Pt3PdGe2Si2 [Pm, No. 6] | DFT (LDA) | formation enthalpy -0.61 eV atom⁻¹
Mo3VS4Se4 [P3m1, No. 156], (0001)-plane biaxial strain: +1% | rSCAN | DOS near E_F (about ±0.4 eV) 0.081 states/eV per atom | spin polarisation of the electronic states near the Fermi level -28.04 % | largest single-site spin moment (m_max) 1.004 μ_B
cubic Mn3Ga [Fm-3m, No. 225], (110)-layered antiferromagnetic order | DFT-PBEsol | DOS near E_F (about ±0.4 eV) 1.213 states/eV per atom | largest single-site spin moment (m_max) 1.853 μ_B | energy referenced to the solution from a ferromagnetic initial guess -23.60 meV per Mn atom [measured: Mn3Ga (I4/mmm): ordered moment = 3 μB (powder, for Mn, neutron diffraction)]
open-framework Si (Si24) | hybrid DFT (HSE06) | calculated E_g^dir 1.141 eV [measured: smallest direct gap = 1.39 eV (powder, optical absorption edge)]
MgSiN2 [P-6m2, No. 187] | PET-OMat-S (machine-learned potential) | V/N 10.1 Å³ per atom
InGa3As2Sb2 [Pm], -3% biaxial strain in the (001) plane, other dimensions held | DFT-PBE | mean NN distance 2.544 angstrom | minimum distance from Ga to its nearest neighbors 2.505 angstrom | d_max from Ga to its first coordination shell 2.680 angstrom
SnPbSSe [R3m, No. 160] | DFT (LDA) | elastic stiffness coefficient c44 55.95 GPa | ν_H 0.254 | speed of sound (longitudinal, polycrystalline) 3.891 km/s | transverse elastic wave velocity in the polycrystal 2.234 km/s | Debye temperature derived from elastic moduli 252.5 K
PtZnSb3 [I4mm, No. 107] | DFT (LDA) | DOS near E_F (about ±0.2 eV) 0.518 states/eV per atom
Pb6SSe3Te2 [Pm], -1.5% uniaxial strain along [001] | PET-OMat-S (machine-learned potential) | ΔE vs. the undeformed cell 0.784 meV/atom | uniaxial stress σ (positive in tension) -0.528 GPa
MgCl2 [Pnnm, No. 58] | DFT (r2SCAN) | mass per unit volume 2.429 g/cm3 | mean NN distance 2.488 angstrom | unit cell dimension a 5.806 angstrom | cell length b 6.055 angstrom | unit cell dimension c 3.703 angstrom | mean distance d_avg of the 6 nearest atoms from the Mg site 2.510 angstrom [measured: MgCl2 (hexagonal, R-3m): density = 2320 kg/m³, or 2.32 g/cm³ (298 K)]
AuNiCu4Ga4 [P4mm, No. 99] | DFT-PBEsol (remark: doubtful: the k-mesh, or the interpolation on it, may be too coarse) | DOS near E_F (about ±0.2 eV) 0.357 states/eV per atom
PbWSe4 [P2/m] | LDA (VWN) | calculated energy gap 0.00 eV
TaSnPt2S8 [P2/m, No. 10] | PET-OMat-S (machine-learned potential) (remark: doubtful: it includes the strain energy of another functional's geometry) | formation enthalpy -0.46 eV atom⁻¹
Co2Pt2SiGe [P-6m2, No. 187] | DFT-PBEsol | formation enthalpy -0.28 eV atom⁻¹
Mg4ZnO5 [I4/m, No. 87], (001)-plane biaxial strain: +2% | DFT (LDA) | calculated E_g^dir 3.581 eV
SmB5P [P4mm, No. 99] | DFT-PBE | V/N 11.6 Å³ per atom